HfNbCN in P3m1, #156 by DFT-PBEsol => incompressibility 290 GPa
Zr2VCN2 in P-3m1, #164 by DFT-PBE (remark: doubtful) => DOS near EF (about ±0.2 eV) 0.455 states/eV per atom
NbTa2 in P-3m1 by PET-OMAD-S (machine-learned potential) (remark: without LO-TO splitting) => top zone-centre optical mode 161 cm⁻¹
Cs2TiCl6 in Fm-3m, +1.6% biaxial strain in the (001) plane by PET-OMAD-S (machine-learned potential) => cell volume per atom 29.8 Å³/atom; vs expt.: unstrained Cs2TiCl6 (Fm-3m): volume 29.64 Å³/atom (diffraction)
Li2PdAl in F-43m, #216 by DFT-PBEsol => DOS near EF (about ±0.2 eV) 0.363 states/eV per atom, Fermi-surface average of vF 8.573 10⁵ m/s, Voigt–Reuss–Hill shear modulus 33.64 GPa, E_VRH 87.76 GPa, elastic constant C11 96.43 GPa, elastic constant C12 63.89 GPa
fcc copper, pressure: 12 GPa by MACE-MPA-0 (machine-learned potential) => cell volume per atom 11.2 Å³/atom; vs expt.: Cu (Fm-3m) at ambient pressure: volume 11.81 Å³/atom (diffraction)
TiNbC2 in P4/mmm, #123 by DFT-PBEsol => heat of formation -0.81 eV/atom
ordered Mg0.5Zn0.5Se in R-3m, #166 by DFT-PBE (remark: doubtful) => ε(0) 47.7